Simulation summary

CaPt₂Sn intermetallic (space group P4/mmm) | r2SCAN meta-GGA | ρ_0λ within the basal plane 12.61 10⁻¹⁶ Ω m² | c-axis resistivity–mean free path product 8.549 10⁻¹⁶ Ω m²
YRhAuAg intermetallic (space group Pmmm) | optB88-vdW | atomic volume 18.6 Å³/atom
BeS (space group P42/mnm) | BEEF-vdW | atomic volume 15.2 Å³/atom
rock salt hafnium mononitride (space group Fm3̄m) | DFT (PBEsol) | atomic volume 11.4 Å³/atom [measured: volume 11.53 Å³/atom (diffraction)]